{"compound": "Cu4Mn3O8", "space_group": "P2/m", "method": "DFT-PBEsol", "ΔHf [eV atom⁻¹]": -1.18}
{"compound": "Rb3BP2", "space_group": "C2/c", "method": "DFT-r2SCAN", "atomic volume [Å³ per atom]": 32.6, "observed": "volume = 32.33 Å³/atom (diffraction)"}
{"compound": "ZrPtSb", "space_group": "Pnma", "method": "DFT-r2SCAN", "ρ [g cm⁻³]": 11.21, "cohesion energy [eV atom⁻¹]": 5.47, "N(EF) [per eV per atom]": 0.69}
{"compound": "TiCoGe", "space_group": "Pnma", "method": "DFT-r2SCAN", "atomic volume [Å³ per atom]": 13.7}